HSE06 predicts that Mg2AlNbO6 (I4/m) has a volume of 10.2 Å³/atom.
MS-PBEl gives Hf4N (Pm-3m) a volume of 17.9 Å³/atom.
PBEsol predicts that Sc3As2S (Immm) (at 5 GPa) has a volume of 18.0 Å³/atom.
r2SCAN predicts that rhombohedral KIO3 (R3m) has a volume of 17.9 Å³/atom. Experiment gives KIO3 (P1) a volume of 17.76 Å³/atom (diffraction).
r2SCAN gives CaLa2Ru (R-3m) a volume of 36.1 Å³/atom.
HSE06 predicts that YMn2Ga2C (P4/mmm) (-1% uniaxial strain along [100]) has a volume of 15.3 Å³/atom.
r²SCAN+D3(BJ)+SOC predicts that In4Sb3Bi (Amm2) has a volume of 35.5 Å³/atom.
PET-MAD-S 1.6 (machine-learned potential) gives Li2O (Fm-3m) (+1% uniaxial deformation along [001]) a volume of 8.0 Å³/atom. In the lab, unstrained Li2O (Fm-3m) shows a volume of 8.23 Å³/atom (diffraction).
MACE-MPA-0 (machine-learned potential) predicts that LaPdPt4 (Cmmm) has a volume of 19.1 Å³/atom.
PBEsol predicts that CsAcTeSe (R3m) (-1% uniaxial strain along [11-20]) has a volume of 40.6 Å³/atom.
HSE06 predicts that Li2PtO3 (C2/m) has a volume of 9.2 Å³/atom.
r2SCAN gives MgLa4Al (P4/mmm) a volume of 31.8 Å³/atom.
r²SCAN+rVV10+SOC predicts that Pb2Hg4STe5 (P3m1) has a volume of 35.8 Å³/atom.
r2SCAN predicts that ZnSe (P63/mmc) has a volume of 19.0 Å³/atom. In experiments on ZnSe (F-43m), the volume is 22.76 Å³/atom (diffraction).
rVV10 predicts that P4Se3 (R-3m) has a volume of 21.2 Å³/atom.
SevenNet-l3i5 (machine-learned potential) predicts that Ta2CO (P-3m1) has a volume of 11.3 Å³/atom.
PET-OMAD-S (machine-learned potential) gives Ge6SiC (P3m1) (ε_biax = -0.75% in the (0001) plane) a volume of 19.3 Å³/atom.
vdW-DF2 predicts that RbCsMgBr3Cl (Imm2) has a volume of 35.7 Å³/atom.
PBEsol gives Cs3NaAu2AsP (Pm) (remark: doubtful: it relaxed to a cell whose proportions differ from the given one's by over 8%) a volume of 35.8 Å³/atom.
HSE06 gives CsBaBi (P4/nmm) a volume of 55.9 Å³/atom.
MACE-MPA-0+D3(BJ) (machine-learned potential) gives BiAlSe3 (R3m) a volume of 24.4 Å³/atom.
HISS+SOC gives SrSn4S5 (Immm) a volume of 25.1 Å³/atom.
PBEsol gives rock-salt BaO (ε_biax = +2.4% in the (001) plane) a volume of 21.3 Å³/atom.
optB88-vdW gives hexagonal LiIO3 a volume of 13.3 Å³/atom. When it is measured, the volume is 13.44 Å³/atom (diffraction).